compound, symmetry, system, method, remark, result, experiment
Hf3SiC, Pm-3m, -, SevenNet-l3i5 (machine-learned potential), -, formation energy -0.56 eV per atom, -
CaZnOS, P6_3mc, -, MACE-MPA-0 (machine-learned potential), -, highest zone-centre vibration of the computed cell 605.4 cm⁻¹, -
LiCdAs, R-3m, -, LDA, -, calculated band gap 0.00 eV, -
BeCd3STe3, P3m1, -, PBEsol, -, formation energy -0.28 eV per atom, -
C3S2, Cmce, -, LDA, doubtful: it relaxed to a cell whose proportions differ from the given one's by over 8%, lowest optical phonon at the zone centre (negative if imaginary) 34.52 cm⁻¹, -
ordered Be2Zn0.5Cd0.5Se3, P1, -, PBEsol, -, mean electronic relative permittivity 6.628; long-wavelength refractive index (mean over directions) 2.575, -
W3VC2N2, R-3m, -, MS-B86bl, doubtful: it includes the strain energy of another functional's geometry, formation energy 0.09 eV per atom, -
TlCuAgInCl6, R3, -, PBEsol, doubtful, hole mass (harmonic mean over directions) 2.072 m_e, -
K2InBiCl6, R3, applied [11-20]–[0001] shear of +1.12%, r2SCAN, -, static dielectric constant 18.3, -
Ga7As4Sb3, R3m, -, HISS, -, calculated smallest direct gap 0.566 eV; hole mass (harmonic mean over directions) 0.133 m_e, -
AgBi3O6, P2/m, -, LDA, -, lowest optical phonon at the zone centre (negative if imaginary) 65.22 cm⁻¹, -
PdPtSn4, P4/mmm, -, MACE-MPA-0 (machine-learned potential), -, volume 23.7 Å³ per atom, -
Ti6HfTa2In3, Cmmm, -, PET-OMat-S (machine-learned potential), -, formation energy -0.11 eV per atom, -
Cs2SCl6, Fm-3m, -, PBEsol, -, calculated smallest direct gap 2.472 eV, -
Al3P2As, Imm2, +1.5% biaxial strain parallel to (100), PBEsol, -, longest distance from P to its first shell of neighbours 2.396 Å; strain normal to the (100) plane -0.908 %, -
ordered CsSr0.5Ca0.5Br3, Fm-3m, -, PET-MAD-S 1.6 (machine-learned potential), -, longitudinal speed of sound in a polycrystal 3.078 km/s; transverse speed of sound in a polycrystal 1.718 km/s; elastic Debye temperature 167.0 K, -
HfSnPtSe6, Cm, -, rVV10, -, formation energy -0.62 eV per atom, -
L12 VRh3, -, -, HSE06, -, calculated band gap 0.00 eV, -
CoCuPt8, Cmmm, -, HSE06, doubtful, formation energy -0.18 eV per atom, -
CdCl2, I-42d, -, HSE06, -, calculated band gap 4.34 eV, "CdCl2 (R-3m): band gap = 6.4 eV (single crystal, near-normal-incidence reflectance)"
ordered MgTe0.5S0.25Se0.25, Pmm2, -, r2SCAN, doubtful, hole mass (harmonic mean over directions) 0.723 m_e, -
Mn3FeNi2, P4/mmm, -, r2SCAN, without LO-TO splitting, highest zone-center phonon 291 cm⁻¹, -
Mg2Cd3ZnO6, C2, -, SevenNet-l3i5 (machine-learned potential), -, shear modulus (Hill average) 21.46 GPa; Young's modulus (Hill average) 59.17 GPa; highest zone-centre vibration of the computed cell 598.3 cm⁻¹; energy of mixing from Mg5ZnO6 and Cd5ZnO6 in the P-4m2 structure 11.38 meV/atom; Poisson's ratio (Hill average) 0.379; longitudinal speed of sound in a polycrystal 5.074 km/s, -
CuAg2O, C2/m, -, PBEsol, -, formation energy -0.10 eV per atom, -
MnCoTe, F-43m, "under uniaxial strain of +3% in the [111] direction, other dimensions fixed", r2SCAN, -, "density of states within about 0.2 eV of the Fermi level 0.464 states/eV per atom; mean Fermi velocity 4.316 10⁵ m/s; spin polarisation near the Fermi level 94.49 %; largest spin moment on one atom 3.916 μB; energy relative to the unstrained cell 8.136 meV/atom; uniaxial stress, positive in tension 4.989 GPa", -
CoPt8, I4/mmm, "(001) plane strained biaxially by +1.5%, remaining dimensions unchanged", SevenNet-0 (machine-learned potential), -, lowest optical phonon at the zone centre (negative if imaginary) 37.72 cm⁻¹, -
BaCoNiAs2, I-4m2, -, SevenNet-0 (machine-learned potential), -, formation energy -0.66 eV per atom, -
Y3LuCo4, Cm, at 7.5 GPa, HSE06, doubtful: it relaxed to a cell whose proportions differ from the given one's by over 8%, volume 18.0 Å³ per atom, -
BeCaSSe, P3m1, -, PBEsol, -, calculated smallest direct gap 1.703 eV, -
CoSnCl5F, P1, at 0.5 GPa, PET-OMat-S (machine-learned potential), -, lowest optical phonon at the zone centre (negative if imaginary) 78.27 cm⁻¹, -
CaIrCuSi2, I-4m2, -, PBEsol, -, bulk modulus 126 GPa, -
Co3Ga2Ge, Cmmm, +3.6% shear strain between [100] and [001], PBEsol, without LO-TO splitting, highest zone-center phonon 274 cm⁻¹, -